{"compound": "Co4AgPdSn2", "space_group": "R3m", "method": "DFT-PBEsol", "calculated E_gap [eV]": 0.00}
{"compound": "ferroelectric LiNbO3", "space_group": "R3c", "system": "-0.5% biaxial strain in the (10-10) plane", "measured": "unstrained LiNbO3 (trigonal, R3c): band gap 4.0 eV", "method": "DFT-PBE", "calculated E_gap [eV]": 3.49}
{"compound": "TiGeO4", "space_group": "F-43m", "system": "external pressure of 6 GPa", "method": "GW (G0W0@PBE)", "calculated E_gap [eV]": 7.09}
{"compound": "ZnSnO2", "space_group": "P2_1/m", "method": "HSE06@PBE", "calculated E_gap [eV]": 1.75}
{"compound": "HfSi2", "space_group": "Fm-3m", "measured": "HfSi2 (Cmcm): band gap 0 eV (metallic, no gap)", "method": "WC", "calculated E_gap [eV]": 0.00}
{"compound": "In2GaAlO6", "space_group": "P-6m2", "system": "(0001) plane strained biaxially by -0.5%", "method": "DFT-PBEsol", "calculated E_gap [eV]": 1.83}
{"compound": "ZrSe2", "space_group": "P21/c", "measured": "ZrSe2 (P-3m1): band gap 1.18 eV", "method": "GFN1-xTB (tight binding)", "calculated E_gap [eV]": 0.56}
{"compound": "AlBN2", "space_group": "P-6m2", "system": "at 1.5 GPa", "method": "MS2", "calculated E_gap [eV]": 2.56}